DFT results

Crystal, Space group, System, experimental value, Method, Remark, Result
In3PAs2, P3m1, "(11-20) surface, 8.5 Å film", -, SevenNet-l3i5 (machine-learned potential), -, surface formation energy 0.46 J m⁻²
GaAl5NP2As3, Cm, -, -, r²SCAN, -, direction-averaged hole mass mh (harmonic mean) 0.307 m0; alloy formation enthalpy from the Cm parent compounds Ga6NP2As3 and Al6NP2As3 24.12 meV per atom
ferroselite (FeSe2), -, "neutral Fe self-interstitial (Fe_i), 24-atom cell, Fe-rich", -, PET-OMat-S (machine-learned potential), -, formation energy 1.51 eV
Sn3WO8, Pmmm, -, -, revPBE, -, density of states within about 0.4 eV of the Fermi energy 0.323 states/eV per atom
cubic K2SiF6, Fm-3m, "(110) surface, 5.7 Å film", "bulk K2SiF6 (Fm-3m): optical gap 9.6 eV (powder, 7.3 K, exciton peak in synchrotron VUV luminescence excitation spectrum)", HSE06@PBE, -, theoretical bandgap 8.90 eV
AlSb, -, -, -, PBE+D3, -, highest Gamma-point phonon wavenumber of the calculated cell 335.8 1/cm
TiW4, C2/m, "(001) surface, 8.2 Å film", -, GGA-PBE, -, density of states within about 0.2 eV of the Fermi energy 0.938 states/eV per atom
V2BiLuO8, I-4, -, -, GGA-PBE, -, cell volume per atom 12.3 Å³/atom
ZnCdMg2O4, Pmm2, "Bi replacing Zn (Bi_Zn), 1 in 4", -, r²SCAN, -, a-axis length 3.113 Å; b-axis lattice constant 4.400 Å; cell length c 6.453 Å; average distance from the dopant site to its 6 nearest neighbors 2.403 Å; volume change per atom 5.711 %
Si3C, Imm2, -, -, GGA-PBEsol, -, cell volume per atom 14.7 Å³/atom
chalcostibite CuSbS2, Pnma, -, "a = 6.018, b = 3.796, c = 14.495 Å (diffraction, on the paper's own axes)", r²SCAN, -, a-axis length 6.082 Å; b-axis lattice constant 3.793 Å; cell length c 14.56 Å
InGaSb2, -, "(11-20) film, about 9 Å thick, with As for the outermost Sb", -, HSE06@PBE, -, ionization potential 5.14 eV
InTlP2, R3m, -, -, GGA-PBE, doubtful, elastic modulus C44 23.74 GPa; polycrystalline Poisson's ratio ν (Hill average) 0.281; polycrystalline longitudinal elastic wave velocity vl 3.916 km/s; transverse acoustic velocity vT in polycrystalline form 2.161 km/s; Debye temperature derived from elastic moduli 237.5 K
Zn3Sn2MgS3Se3, P31m, -, -, PBE+D3(BJ), doubtful, CBM effective mass 0.47 m0
AlZnScO4, R3m, "(11-20) surface, 6.4 Å film", -, DFT-LDA, -, ionization potential 6.38 eV
NbTiSi4, F222, "(110) surface, 8.4 Å film", -, r²SCAN+rVV10, doubtful: it includes the strain energy of another functional's geometry, surface formation energy 2.69 J m⁻²
PdPtTe2Se2, Pm, -, -, r²SCAN, -, density of states within about 0.4 eV of the Fermi energy 0.347 states/eV per atom
MgZnO2, P4/mmm, -, "MgZnO2 (alloy, P63mc): band gap 4.5 eV (film)", HSE06@PBE, -, "theoretical direct gap Eg,dir 4.553 eV"
Ga2AlPAs2, P1, -, -, GFN1-xTB (tight binding), -, cell volume per atom 22.8 Å³/atom
Hg3S2Te, P3m1, "(11-20) surface, 8.5 Å film", -, PET-OMAD-S+D3(BJ) (machine-learned potential), -, surface formation energy 0.35 J m⁻²
Ge5Si7, P3m1, -, -, MACE-MPA-0 (machine-learned potential), -, E_form 0.01 eV atom⁻¹
Ga3InSe3S, P3m1, "Hg replacing In (Hg_In), 1 in 4", -, PBE+D3(BJ), doubtful, total spin moment per cell 0.180 μB; maximum site-projected spin moment 0.011 μB
chalcopyrite InCuTe2, -, "(110) surface, 6.5 Å film", -, GGA-PBEsol, -, electron affinity χ 4.62 eV
3R-MoSSe, -, "two-dimensional (2D) nanosheet, 1 layer", -, r²SCAN+rVV10, doubtful: it includes the strain energy of another functional's geometry, E_form -0.82 eV atom⁻¹